Simulation summary

We ran HISS on the (001) face of tetragonal Sc-Ga-Sn compound Sc2GaSn3 in I4_1/amd (7.5 Å film) and found that its workfunction is 4.36 eV. We ran r²SCAN on Sb_{Sn} in tetragonal Sc-Zr-Sn compound ScZr3Sn2 in P-4m2 (1 in 8) and found that its a is 4.174 angstrom, its lattice constant c is 7.924 angstrom, its average nearest-neighbor distance at the 9-coordinate dopant site is 3.009 angstrom and its ΔV_atom/V_atom is -0.329 %. We ran r²SCAN on rhombohedral Ca-Ir-Rh-Al compound CaIr2RhAl4 in R-3m and found that its a is 4.204 angstrom, its lattice constant c is 26.23 angstrom, its density is 7.887 g/cm^3, its average nearest-neighbor distance is 2.572 angstrom and its shortest interatomic distance d_min is 2.431 angstrom. We ran r²SCAN+rVV10 on neutral V_{Cs} in tetragonal cesium potassium cobalt oxide CsK2CoO2 in I4/mmm (30-atom cell, from the pure elements) and found that its formation energy is 0.71 eV. When orthorhombic scandium indium zinc nitride Sc3InZn2N2 in Amm2 is calculated with GGA-PBEsol, the electronic density of states near the Fermi level (within about 0.4 eV) is 0.470 states/eV per atom. When neutral v_{O} (site 3 of 3) in orthorhombic rubidium lithium vanadium oxide Rb2LiVO4 in Cmc2_1 (32-atom cell) is calculated with DD-RSH-CAM (remark: doubtful), the calculated largest eigenvalue gap in the neighborhood of the Fermi level is 5.047 eV. As measured, undoped Rb2LiVO4 (orthorhombic Cmc21) has a band gap of 3.8 eV (powder, UV-vis-NIR diffuse reflectance). When neutral V_{Se} (site 2 of 3) in trigonal Ga8Se3S5 in P3m1 (48-atom cell) is calculated with r²SCAN+rVV10, the calculated largest eigenvalue gap in the neighborhood of the Fermi level is 0.892 eV and the calculated ε(lowest unoccupied) − ε(highest occupied) is 0.892 eV. When Pb3CdTe4 in R-3m is calculated with GGA-PBEsol, the calculated energy band gap is 0.29 eV. We ran r²SCAN on tetragonal Fe-Rh-Pt-Ga compound FeRh4PtGa2 in P4/mmm and found that its electronic density of states near the Fermi level (within about 0.4 eV) is 0.676 states/eV per atom, its spin polarisation in the vicinity of the Fermi level is 9.97 % and its maximum local spin moment is 3.360 Bohr magnetons. We ran BEEF-vdW on a 2D sheet of trigonal cadmium manganese bromide CdMn2Br6 in P-31m (1 layer) (remark: doubtful) and found that its directionally averaged hole effective mass (harmonic mean) is 1.064 m_0. We ran BEEF-vdW on Zn_{Ga} in perovskite YGaO3 in Pnma (1 in 8) (remark: doubtful: it includes the strain energy of another functional's geometry) and found that its substitutional energy is 2.79 eV. We ran SevenNet-l3i5 (machine-learned potential) on orthorhombic barium gold tin sulfide BaAu2SnS4 in I222 and found that its formation enthalpy is -0.74 eV/atom. When orthorhombic Lu3ScCS3 in Amm2 is calculated with GGA-PBEsol, the mean atomic volume is 17.5 A^3/atom. When neutral Cu_{Ag} (next to 6 Ag and 6 Cu) in trigonal Ag-Cu compound Ag5Cu4 in P31m (27-atom cell, Ag-rich) is calculated with r²SCAN, the formation energy is -0.17 eV. We ran HSE on the (010) surface of In2Al3P3As2 in Cm (4.0 Å film) and found that its surface energy γ is 0.60 J m-2. We ran GGA-PBEsol on Pb_{In} in monoclinic In2S2Se in C2/c (1 in 12) and found that its substitutional energy is 1.14 eV. When the (0001) face of rhombohedral calcium iridate in R-3 (9.7 Å film) is calculated with HSE (remark: doubtful: it includes the strain energy of another functional's geometry), the surface energy γ is 0.61 J m-2. We ran SevenNet-0 (machine-learned potential) on Pd_{Ru} in cubic V-Mn-Ru-Zn compound VMnRuZn in F-43m (1 in 8) and found that its substitutional energy is -0.20 eV. When the (100) face of monoclinic Rh-Co-Ni compound Rh4CoNi5 in C2/m (6.4 Å film) is calculated with r²SCAN, the total magnetic moment per atom is 1.14 μ_B/atom. When the (001) face of orthorhombic La-Sn compound LaSn in Cmcm (11.0 Å film) is calculated with GGA-PBEsol, the surface energy γ is 0.91 J m-2. When cubic Zr-Ni-Cu-Al compound ZrNiCuAl in F-43m is calculated with HSE (remark: doubtful: it includes the strain energy of another functional's geometry), the formation enthalpy is -0.53 eV/atom. When monoclinic Ag4ZnCdGe2Se6Te2 in Pm is calculated with GGA-PBEsol, the formation enthalpy is -0.18 eV/atom. When Fe4Sn3Ge in P4/mmm is calculated with GGA-PBEsol, the a is 3.012 angstrom, the lattice constant c is 12.28 angstrom, the density is 9.719 g/cm^3, the average nearest-neighbor distance is 2.601 angstrom and the mean Sn–neighbor distance (8 nearest neighbors) is 2.663 angstrom. We ran r²SCAN+SOC on the (101) face of tetragonal niobium vanadium silicide Nb2VSi2 in P4/mbm (12.4 Å film) and found that its workfunction is 3.92 eV. We ran HSE on Sb_{Al} in chalcopyrite copper aluminum disulfide in I-42d (1 in 8) and found that its calculated largest eigenvalue gap in the neighborhood of the Fermi level is 1.875 eV and its calculated ε(lowest unoccupied) − ε(highest occupied) is 1.875 eV. Experimentally, undoped CuAlS2 (I-42d) has a band gap of 3.5 eV (optical absorption and thermoreflectance). We ran HSE on a thin film exposing the (110) face of nickel copper antimonide Ni2CuSb (about 10 Å thick) and found that its calculated energy band gap is 0.00 eV. We ran GGA-PBEsol on Bi substituting for Sc in ScTe in P63/mmc (1 in 16) and found that its electronic density of states near the Fermi level (within about 0.4 eV) is 0.659 states/eV per atom. When cubic Mg-Ti-Ir-Ga compound MgTiIrGa in F-43m is calculated with GGA-PBEsol, the lowest zone-center optical phonon frequency (negative if imaginary) is 155.8 cm-1. We ran HSE on neutral V_{Al} in hexagonal Ti-Cu-Al compound TiCu3Al2 in P6_3/mmc (48-atom cell) and found that its electronic density of states near the Fermi level (within about 0.4 eV) is 0.379 states/eV per atom. When neutral Si_{Sc} in trigonal scandium silicide Sc3Si5 in P31m (24-atom cell, Sc-rich) is calculated with DFT-LDA (remark: doubtful: it includes the strain energy of another functional's geometry), the formation energy is 4.74 eV. We ran HLE16 on the (110) face of cubic V-Mn-Al compound VMnAl2 in F-43m (16.6 Å film) and found that its maximum local spin moment is 4.163 Bohr magnetons. We ran r²SCAN on tetragonal tantalum molybdenum boride TaMo2B2 in P4/mbm and found that its mean atomic volume is 11.8 A^3/atom.